{"compound": "monoclinic ordered ZnSe0.6Te0.4", "space_group": "#12", "method": "PBEsol", "DOS within ~0.2 eV of E_F [states/eV per atom]": 0.236}
{"compound": "orthorhombic NiGe", "space_group": "#62", "system": "biaxially strained by -1% in the (001) plane", "expt.": "unstrained NiGe (Pnma): volume = 13.40 Å³/atom (diffraction)", "method": "MACE-MPA-0 (machine-learned potential)", "volume per atom [Å3/atom]": 14}
{"compound": "trigonal ordered Sn0.25Si0.75", "space_group": "#164", "system": "cell parameters taken from GeSi3", "method": "HSE06", "lowest Γ-point phonon frequency excluding acoustic modes (imaginary reported as negative) [cm⁻¹]": 33.25}
{"compound": "monoclinic BaP4", "space_group": "#14", "method": "HSE06", "average nearest-neighbor distance at the 6-coordinate Ba site [Å]": 3.309}